DFT results

When I2 In2 O5 Ra3 (I4/mmm) is calculated with r²SCAN+rVV10, the volume is 22.6 Å³/atom.

We ran DFT-PBE on H2N–Si–O–Si(O)(O)–F dimers at +0.5% strain and found that its strain and crowding energy is 0.12 eV per dimer and its ionisation energy is 5.00 eV.

We ran HSE06 defect energies in mass action on tantalum-doped WS<sub>2</sub> with a dopant concentration of 10^20 cm⁻³, grown at 900 °C and anion share 0.8 (remark: an upper limit) and found that its log10 of the compensating charge per cm³ is 12.

When the (0001) surface plane of Cs1 Pt3 Tl5 (P6/mmm) is calculated with DFT-r2SCAN, the work function is 1.73 eV.

We ran DFT-r2SCAN on LaSi2P2N7 (Pmn21) and found that its computed band gap is 3.55 eV.

When BiTaO4 (P-1) is calculated with DFT-r2SCAN, the electronic permittivity by r2SCAN is 5.57.

When Au2 Ga1 Mg1 (P6<sub>3</sub>/mmc) is calculated with DFT-r2SCAN, the volume is 18.1 Å³/atom. Measurements on Au2 Ga1 Mg1 (P63/mmc) find a volume of 17.91 Å³/atom (297 K, diffraction).

We ran r²SCAN+rVV10 on Mo1 Rh1 Zr2 (Fm-3m) and found that its volume is 17.7 Å³/atom.

We ran r²SCAN+rVV10 on the (001) surface plane of Pd1 Sb1 Sc1 (P4/nmm) and found that its work function is 3.38 eV.

When K3TmV2O8 (P-3m1) is calculated with DFT-HSE06 (remark: 4f levels left out), the computed band gap is 4.98 eV.

When the (001) surface plane of Ca3 Cu2 Si2 (Immm) is calculated with DFT-r2SCAN, the work function is 2.96 eV.

We ran DFT-r2SCAN on Sc on Zr's site in Zr2ON2 (C2/m) and found that its defect's Huang-Rhys factor is 9.1 and its room-temperature width of the acceptor's emission band is 0.47 eV.